Computed values

Q: What does HISS give for rhombohedral Sc$_{2}$GeSe (#166) ([0001]–[1$\bar{1}$00] shear strain: +3.38%)?
A: The calculated band gap is 0.0 eV.

Task: estimate the AM05 result for AlB2-type vanadium diboride (#191).
Answer: calculated band gap 0.0 eV
Measurements on it find a band gap of 0 eV (a metal, no gap).

Q: What does GW (G₀W₀@PBE) give for triclinic phosphorus trichloride (PCl$_{3}$) (#2)?
A: The calculated band gap is 5.8 eV.

Task: estimate the LDA+SOC result for Ni2SnIn (P4/mmm).
Answer: calculated band gap 0.0 eV

Q: What does DFT-HSE06 give for rhombohedral Hf$_{2}$V$_{3}$Rh (#166)?
A: The calculated band gap is 0.0 eV.

Task: estimate the DFT-HSE06 result for orthorhombic-I zirconia (#61).
Answer: calculated band gap 5.4 eV
When ZrO2 (phase not stated) is measured, the band gap is 5.8 eV (indirect).

Q: What does DFT-PBEsol give for rhombohedral KAg$_{2}$BiCl$_{6}$ (#148)?
A: The calculated band gap is 2.9 eV.

Task: estimate the DFT-HSE06 result for tetragonal Ca$_{4}$AuGa (#123) (in the unit cell of Sr$_{4}$AuGa).
Answer: calculated band gap 0.0 eV

Task: estimate the HISS+SOC result for tetragonal Nb$_{2}$VZn (#123).
Answer: calculated band gap 0.0 eV

Task: estimate the DD-r2SCANH result for trigonal Sc$_{2}$AlF$_{9}$ (#164) (-2.4% equibiaxial strain in (0001), other strain components zero).
Answer: calculated band gap 13.6 eV

Task: estimate the DFT-HSE06 result for tetragonal MgLiCuSnS$_{4}$ (#82).
Answer: calculated band gap 2.3 eV

Task: estimate the DFT-HSE06 result for orthorhombic Al$_{5}$P$_{4}$Sb (#44).
Answer: calculated band gap 1.2 eV

Task: estimate the DFT-r2SCAN result for Hf3Zr (P-6m2).
Answer: calculated band gap 0.0 eV

Task: estimate the r2SCAN+rVV10 result for WMoTe3Se (Cm).
Answer: calculated band gap 0.6 eV

Q: What does DFT-HSE06 give for rhombohedral In$_{2}$Al$_{5}$As$_{6}$Sb (#160) (-2.25% equibiaxial strain in (0001), other strain components zero) (remark: doubtful: so small a gap may close between the k-points)?
A: The calculated band gap is 0.1 eV.

Q: What does DFT-HSE06 give for tetragonal YNiCuSi$_{2}$ (#119)?
A: The calculated band gap is 0.0 eV.